Computed values

SiO2 (space group P213) by revPBE => calculated Eg^dir 5.774 eV; vs measured: SiO2 (P42/mnm): optical gap 8.75 eV (single crystal, 290 K, optical absorption threshold)
ZrSiO4 (space group Cmmm) by GW (G₀W₀@PBE) => calculated Eg^dir 3.179 eV
alpha-GaAsO4 (space group P3121) by PBE0@PBE => calculated Eg^dir 5.683 eV
GaAl2N3 (space group Immm) by r²SCAN => calculated Eg^dir 3.331 eV; vs measured: GaAl2N3 (alloy, P63mc): band gap 4.87 eV (film, optical transmittance and reflectance)
ordered CdS0.75Se0.25 (space group P-43m), -2% [110] uniaxial strain by GLLB-SC => calculated Eg^dir 1.867 eV
beta-PbF2 by HSE06@PBE => calculated Eg^dir 5.817 eV; vs measured: band gap 5.84 eV (298 K, reflectance)
CaMg2PBi (space group P3m1), (11-20) biaxial strain, ε = +3.6% by GW (G₀W₀@LDA) => calculated Eg^dir 0.516 eV
Cd3Mg3S5Se (space group Pmm2) by PBEsol => calculated Eg^dir 0.958 eV